Calculated properties

[DFT (PBEsol)] MgGa₂GeN₄ (I4̄2m): direction-averaged hole mass mh (harmonic mean) = 0.491 m_0, GH = 93.95 GPa, Young's modulus E in the Hill approximation = 238.8 GPa, elastic tensor component C11 = 253.5 GPa, elastic tensor component C12 = 129.2 GPa
[hybrid DFT (HSE06)] LiAu₂ZnAl (P3m1): N(E) within ~0.2 eV of EF = 0.264 states/eV per atom
[r²SCAN+D3(BJ)-ATM] MgCd₃TeS₂Se (Pm): mean high-frequency relative permittivity = 5.609, orientationally averaged refractive index in the long-wavelength limit = 2.368
[rVV10] InPS3 (C2/m): lowest zone-centre optic mode frequency (negative when imaginary) = -218.0 cm^-1
[HISS] scandium niobate (C2/m): calculated direct gap Eg,dir = 6.262 eV, direction-averaged hole mass mh (harmonic mean) = 5.266 m_0; vs experiment: ScNbO4 (monoclinic wolframite-type, P2/c): band gap 4.8 eV (powder, UV-vis diffuse reflectance)
[DFT (PBEsol)] InGaAl₂N₄ (R3̄m), +1% (0001) biaxial strain: atomic volume = 9.8 Å³ per atom
[DFT (PBEsol)] Ag₂ZnSiO₄ (Pc), under uniaxial strain of +1% in the [001] direction, other dimensions fixed (remark: without LO-TO splitting): highest optical phonon frequency at Γ = 892 cm^-1
[vdW-DF3-opt2] NaCd₂AlS₄ (I4̄2m): lowest zone-centre optic mode frequency (negative when imaginary) = 58.26 cm^-1
[hybrid DFT (HSE06)] Mg₂Pd₂Al (Immm): atomic volume = 17.5 Å³ per atom
[BLYP] Co₂HfGa (P4/mmm): N(E) within ~0.4 eV of EF = 0.808 states/eV per atom
[r²SCAN+D3(BJ)] CaZnOS (P63mc), +0.75% uniaxial strain along [11-20]: static k value = 10.0
[SevenNet-0 (machine-learned potential)] Ba₂Ag₆SnPb (Amm2): formation energy per atom = -0.29 eV/atom